First-principles data

Calculations on Hf3GeO8 (space group I-42m) with HSE06 yield an ion-clamped dielectric constant of 4.27, a frequency of the lowest Γ-point optical mode of 85 cm⁻¹ and a top of the phonon spectrum at Γ with the LO–TO correction applied of 804 cm⁻¹.

Calculations on CdZnSi2P4 (space group I-4) with r2SCAN yield an ion-clamped dielectric constant of 9.63, a frequency of the lowest Γ-point optical mode of 86 cm⁻¹, a top of the phonon spectrum at Γ with the LO–TO correction applied of 509 cm⁻¹ and a highest principal value of the static permittivity tensor ε(0) of 11.8.

Calculations on Ra2Mn(OH)6 (space group P21/c) with HSE06, on the structure from r²SCAN+U yield an ion-clamped dielectric constant of 3.00.

Calculations on α-Na2UO4 with r2SCAN yield an ion-clamped dielectric constant of 3.58, a frequency of the lowest Γ-point optical mode of 58 cm⁻¹, a top of the phonon spectrum at Γ with the LO–TO correction applied of 795 cm⁻¹, a lowest polar phonon frequency of 58 cm⁻¹ and a birefringence Δn at zero frequency of 1.40.

With r2SCAN, we obtain for scheelite ZrGeO4 an ion-clamped dielectric constant of 4.53, a frequency of the lowest Γ-point optical mode of 169 cm⁻¹, a top of the phonon spectrum at Γ with the LO–TO correction applied of 833 cm⁻¹ and an average frequency of the IR-active modes of 260 cm⁻¹.

With PBEsol+U, on the structure from r²SCAN+U, we obtain for Na5Mn3Sb2O10 (space group P1) an ion-clamped dielectric constant of 4.35.

Calculations on AgScSe2 (space group P212121) with r²SCANh yield an ion-clamped dielectric constant of 8.66, a frequency of the lowest Γ-point optical mode of 25 cm⁻¹ and a top of the phonon spectrum at Γ with the LO–TO correction applied of 284 cm⁻¹.

Calculations on MgZnS2 (space group P-4m2) with HSEsol yield an ion-clamped dielectric constant of 4.48, a frequency of the lowest Γ-point optical mode of 108 cm⁻¹ and a top of the phonon spectrum at Γ with the LO–TO correction applied of 427 cm⁻¹.

Calculations on Cs2HgI4 (space group P21/m) with r2SCAN yield an ion-clamped dielectric constant of 3.58.

With r2SCAN, we obtain for CaNb2O4 (space group Pbcm) an ion-clamped dielectric constant of 7.91, a frequency of the lowest Γ-point optical mode of 48 cm⁻¹ and a top of the phonon spectrum at Γ with the LO–TO correction applied of 716 cm⁻¹.

With r²SCANh, we obtain for InGa3N4 (space group Cm) an ion-clamped dielectric constant of 5.63, a frequency of the lowest Γ-point optical mode of 111 cm⁻¹ and a top of the phonon spectrum at Γ with the LO–TO correction applied of 732 cm⁻¹.

With HSE06, on the structure from r²SCAN+U, we obtain for KNa2BaFeTi3Si4O18 (space group P1) an ion-clamped dielectric constant of 3.22.

Calculations on Th3AsN3 (space group R-3) with r2SCAN yield an ion-clamped dielectric constant of 8.91, a frequency of the lowest Γ-point optical mode of 94 cm⁻¹, a top of the phonon spectrum at Γ with the LO–TO correction applied of 583 cm⁻¹, a lowest polar phonon frequency of 99 cm⁻¹ and a birefringence Δn at zero frequency of 0.0614.

With HSE06, we obtain for monoclinic HfO2 (space group P21/c) an ion-clamped dielectric constant of 4.26, a frequency of the lowest Γ-point optical mode of 112 cm⁻¹ and a top of the phonon spectrum at Γ with the LO–TO correction applied of 808 cm⁻¹. Experiment gives HfO2 (phase not stated) an electronic permittivity of 4 (refractive index squared).

With r2SCAN, we obtain for Ca3ZnTe4 (space group P-43m) an ion-clamped dielectric constant of 4.72.

Calculations on CsErS2 (space group R-3m) with HSEsol yield an ion-clamped dielectric constant of 4.65, a frequency of the lowest Γ-point optical mode of 58 cm⁻¹ and a top of the phonon spectrum at Γ with the LO–TO correction applied of 297 cm⁻¹.

Calculations on Sr2Ti3O8 (space group C2/m) with r²SCANh yield an ion-clamped dielectric constant of 4.12, a frequency of the lowest Γ-point optical mode of 62 cm⁻¹ and a top of the phonon spectrum at Γ with the LO–TO correction applied of 761 cm⁻¹.

Calculations on Zn4V2O9 (space group P21) with r²SCAN+U yield an ion-clamped dielectric constant of 4.26, a lowest optic-mode frequency ω_opt,min of 58 cm⁻¹, a top of the phonon spectrum at Γ with the LO–TO correction applied of 987 cm⁻¹, a largest principal refractive index of 2.09 and a largest principal value of Z*(V) of 4.41 e.

With r2SCAN, we obtain for Sn3WO6 (space group C2/c) an ion-clamped dielectric constant of 5.32, a lowest optic-mode frequency ω_opt,min of 21 cm⁻¹ and a top of the phonon spectrum at Γ with the LO–TO correction applied of 914 cm⁻¹.

Calculations on Ca2FeAlPO3 (space group P4/nmm) with PBEsol+U, on the structure from r²SCAN+U yield an ion-clamped dielectric constant of 9.89.

With r2SCAN, we obtain for MgCdSi2P4 (space group I-4) an ion-clamped dielectric constant of 8.64, a frequency of the lowest Γ-point optical mode of 92 cm⁻¹, a top of the phonon spectrum at Γ with the LO–TO correction applied of 512 cm⁻¹ and a highest principal value of the static permittivity tensor ε(0) of 11.1.

Calculations on LiInSi2O6 clinopyroxene with HSE06 yield an ion-clamped dielectric constant of 2.81, a frequency of the lowest Γ-point optical mode of 105 cm⁻¹ and a top of the phonon spectrum at Γ with the LO–TO correction applied of 1165 cm⁻¹.

With r²SCAN0, we obtain for SrCa3O4 (space group Pm-3m) an ion-clamped dielectric constant of 3.22, a frequency of the lowest Γ-point optical mode of 157 cm⁻¹ and a top of the phonon spectrum at Γ with the LO–TO correction applied of 566 cm⁻¹.

With HSE06, we obtain for Na2BaGeTe4 (space group I-42m) an ion-clamped dielectric constant of 6.51, a frequency of the lowest Γ-point optical mode of 38 cm⁻¹ and a top of the phonon spectrum at Γ with the LO–TO correction applied of 234 cm⁻¹.

Calculations on cubic NiO with HSE06, on the structure from r²SCAN+U yield an ion-clamped dielectric constant of 5.11. When NiO (Fm-3m) is measured, the electronic permittivity is 5.7 (experimental column of Table I).

With r2SCAN, we obtain for Lu2O2S (space group P-3m1) an ion-clamped dielectric constant of 4.88, a frequency of the lowest Γ-point optical mode of 103 cm⁻¹ and a top of the phonon spectrum at Γ with the LO–TO correction applied of 553 cm⁻¹.

With r²SCANh, we obtain for wallisite (TlPbCuAs2S5) an ion-clamped dielectric constant of 7.48, a frequency of the lowest Γ-point optical mode of 21 cm⁻¹ and a top of the phonon spectrum at Γ with the LO–TO correction applied of 391 cm⁻¹.

Calculations on Li2MgGeTe4 (space group I-4) with HSEsol yield an ion-clamped dielectric constant of 5.91, a frequency of the lowest Γ-point optical mode of 42 cm⁻¹ and a top of the phonon spectrum at Γ with the LO–TO correction applied of 354 cm⁻¹.

Calculations on CsGaS3 (space group P21/c) with r2SCAN yield an ion-clamped dielectric constant of 3.70, a frequency of the lowest Γ-point optical mode of 23 cm⁻¹, a top of the phonon spectrum at Γ with the LO–TO correction applied of 492 cm⁻¹ and an average frequency of the IR-active modes of 44 cm⁻¹.

With r2SCAN, we obtain for Zn2Ge3O8 (space group P4332) an ion-clamped dielectric constant of 3.69, a frequency of the lowest Γ-point optical mode of 113 cm⁻¹ and a top of the phonon spectrum at Γ with the LO–TO correction applied of 778 cm⁻¹.

With r²SCANh, we obtain for Ruddlesden-Popper Ba2SnO4 (space group I4/mmm) an ion-clamped dielectric constant of 3.83, a frequency of the lowest Γ-point optical mode of 92 cm⁻¹ and a top of the phonon spectrum at Γ with the LO–TO correction applied of 677 cm⁻¹.

With r²SCANh, we obtain for Al2GeS (space group I-42d) an ion-clamped dielectric constant of 8.46, a frequency of the lowest Γ-point optical mode of 106 cm⁻¹ and a top of the phonon spectrum at Γ with the LO–TO correction applied of 435 cm⁻¹.